Calculated properties

1. ordered Ga$_{0.5}$Al$_{0.5}$N (P3m1): PBE a 3.174 Å, lattice constant c 15.41 Å, ρ 4.623 g/cc, average distance from each atom to its closest neighbor 1.926 Å
2. C54 TiSi$_{2}$ (Fddd), ε$_{biax}$ = +1% in the (001) plane: PBE a 4.860 Å, cell length b 8.360 Å, lattice constant c 8.547 Å, ρ 3.980 g/cc, average distance from each atom to its closest neighbor 2.548 Å, shortest center-to-vertex distance in the Si coordination polyhedron 2.540 Å; vs lab value: TiSi2 (Fddd): a = 4.8, b = 8.27, c = 8.55 Å (quoted from Rosenkranz and Frommeyer, on the paper's own axes); unstrained TiSi2 (orthorhombic, Fddd): density = 4 g/cm³
3. ordered Hf$_{0.25}$Zr$_{0.75}$O$_{2}$ (P-4m2), ε$_{biax}$ = +1.5% in the (001) plane: PBE a 3.668 Å, lattice constant c 10.48 Å, ρ 6.834 g/cc, average distance from each atom to its closest neighbor 2.090 Å, shortest center-to-vertex distance in the Hf coordination polyhedron 2.083 Å, maximum first-shell bond length around hafnium 2.083 Å
4. ordered Ta$_{0.25}$Nb$_{0.75}$N (P-6m2), under uniaxial strain of +1.5% in the [0001] direction: PBEsol a 5.847 Å, lattice constant c 2.902 Å, ρ 9.965 g/cc, average distance from each atom to its closest neighbor 2.217 Å, shortest center-to-vertex distance in the N coordination polyhedron 2.212 Å, maximum first-shell bond length around nitrogen 2.235 Å